DFT results

Calculations on CHf2In (R-3m, #166) with HSE (remark: doubtful: it includes the strain energy of another functional's geometry) yield a formation energy of -0.79 eV/atom.
Calculations on In2Sc3N5 (C2/m) (on the lattice of Y2Sc3N5) with GGA-PBEsol yield a lowest optical phonon frequency at Γ (imaginary shown as negative) of 112.1 cm^-1.
With r²SCAN+D4, we obtain for MgCd3S2Te2 (Amm2) an average volume per atom of 29.1 Å^3/atom.
With r²SCANh, we obtain for BMgN3Sr2 (P4/mmm, #123) a calculated smallest direct gap of 1.811 eV.
With vdW-DF-C09, we obtain for CrMoV2 (Cmmm, #65) a calculated VBM–CBM gap of 0.00 eV.
Calculations on Pb2SSe2Sn (P-3m1, #164) (+2% biaxial strain in the (10-10) plane, other dimensions held) with HISS yield a calculated VBM–CBM gap of 0.52 eV.
With HSE, we obtain for Fe2Mg2Y (I4/mmm, #139) (remark: doubtful: the run may have ended in a false, metastable or unconverged electronic or spin state; without LO-TO splitting) a maximum zone-center phonon frequency (no LO-TO splitting) of 298 cm^-1.
Calculations on MoPt2 (Immm) (-1.5% uniaxial strain along [100], other dimensions held) with GGA-PBEsol yield a D(E) averaged from about 0.2 eV below to about 0.2 eV above EF of 0.598 states/eV per atom, a mean Fermi speed of 5.447 10⁵ m/s, a strain energy per atom of 5.631 meV per atom and a uniaxial stress (tension positive) of -8.445 GPa.
Calculations on CInLuTi2 (P4/mmm, #123) with SOGGA yield a formation energy of -0.53 eV/atom.
With GGA-PBEsol, we obtain for Ba3Sb2 (P-3m1, #164) a lowest optical phonon frequency at Γ (imaginary shown as negative) of 59.08 cm^-1.
With HSEsol, we obtain for Be2Cd3STe4 (Imm2, #44) (at 6 GPa) a calculated VBM–CBM gap of 1.90 eV.
Measurements on unstrained Li3O4Ta (alloy, Fm-3m) find a band gap of 4.65 eV. Calculations on Li3O4Ta (C2/m, #12) (-2% biaxial strain in the (001) plane) with HSE yield a calculated VBM–CBM gap of 3.84 eV.